In<sub>3</sub>AsSe<sub>3</sub>(100) in Cm, no. 8 by r2SCAN+rVV10 (remark: may be polar) → surface energy σ 0.62 J/m2
caesium metavanadate in Pbcm, no. 57 by r²SCAN → mass per unit volume 3.97 g/cm^3, decomposition energy ΔE<sub>d</sub> (compound minus competing phases) -24 meV per atom, energy of cohesion 5.33 eV atom⁻¹
NiPtCr<sub>2</sub>O<sub>6</sub> in R3, no. 146, temperature: 300 by Boltzmann equation in r2SCAN+U (remark: without scattering by spins) → κ<sub>l</sub>,avg at T = 300 K from r²SCAN+U 28.9 W/m·K, r2SCAN+U BTE phonon thermal conductivity κ<sub>ph</sub> in the direction of poorest heat conduction at 300 K 28.91 W/m·K, ratio of maximum to minimum directional lattice thermal conductivity at 300 K from the Boltzmann transport equation with r2SCAN+U 1.00
PdCu<sub>3</sub> in I4/mmm, no. 139, spin-orbit: if heavy by phonons alone in r2SCAN, at 300 K → ρ<sub>ph</sub>(300 K) 3.61 μΩ-cm, electron mean free path λ at 300 K (r2SCAN, with any SOC correction) 35.9 nm
YCoN(103) in P4<sub>2</sub>/mmc, no. 131 by r²SCAN → surface energy σ 1.78 J/m2
delafossite CuCoO2 in R-3m, gap: HSE06, wavelength: 248, period: 100, width: 30, height: 150 by an index that was given by hand (remark: with an index that was given by hand) → wire-grid polarizer extinction ratio at 248 nm 62.9 dB, wire-grid polarizer transmittance at 248 nm 41 %, optical constant n of the film at a wavelength of 248 nm 2.78, k<sub>film</sub>(248 nm) 1.62
LiSiS in P-3m1, no. 164, temperature: 300 by Boltzmann equation in PET-MAD, on a structure that the potential relaxed and DFT didn't → relative weight of the Wigner coherence term in κ<sub>lat</sub> at 300 K (BTE with an ML interatomic potential) 1.28 %, relative contribution of four-phonon processes to the scattering of heat-carrying modes at 300 K, from the Boltzmann transport equation with a machine-learned potential 24.2 %, phonon mean free path at 50% cumulative lattice thermal conductivity at 300 K (BTE, machine-learning potential) 21.1 nm, BTE-calculated a-axis lattice thermal conductivity κ<sub>L</sub> at T = 300 K using a machine learning potential (MLP) 15.72 W/m·K, lattice contribution to the thermal conductivity along b at 300 K (Boltzmann transport, ML interatomic potential) 15.72 W/m·K, phonon thermal conductivity along the c axis at 300 K from the BTE with an ML potential 4.64 W/m·K
Sr<sub>6</sub>Sn<sub>2</sub>NF in Fm-3m, no. 225 by r2SCAN+rVV10 → G 35 GPa, elastic modulus 83 GPa
Zn<sub>3</sub>BeSe<sub>4</sub> in P-43m, no. 215 by HSE → theoretical band-gap energy 2.99 eV
Mg3N2 in P63/mmc by r²SCAN → atomic volume 12.5 Å³/atom
CdGa<sub>2</sub>SnP<sub>4</sub> in I-42m, no. 121 by r2SCAN+rVV10 → G 42 GPa, elastic modulus 106 GPa
CdZnSb<sub>2</sub> in P2<sub>1</sub>/c, no. 14 by r2SCAN's bands fitted to HSE06's (with spin-orbit coupling) → HSE06 band gap of the underlying bands, including spin–orbit coupling 0.36 eV
bismuth telluride iodide in R-3m, no. 166, temperature: 300 by r2SCAN+rVV10 → c-axis phonon thermal conductivity κ<sub>ph</sub> at T = 300 K (Boltzmann transport equation, r²SCAN meta-GGA) 0.61 W/m·K; vs measured: BiTeI (P3m1): thermal conductivity = 1 W/(m K) (polycrystal, 300 K, less the electrons' part, laser flash with Dulong-Petit heat capacity)
Rb<sub>4</sub>K<sub>4</sub>Pt in I4/m, no. 87 by r²SCAN → polarization-dependent reflectance difference (555 nm) 27 points
KBaInTe<sub>2</sub> in R3m, no. 160 by r²SCAN → magnetic moment 0.00 μB/atom
aluminum oxide in C2/m, no. 12 by r²SCAN → electronic dielectric constant 2.35, lowest zone-centre optical mode frequency 100 cm⁻¹, max. Gamma-point phonon frequency (incl. LO/TO splitting) 982 cm⁻¹; vs measured: Al2O3 (phase not stated): electronic permittivity = 3.1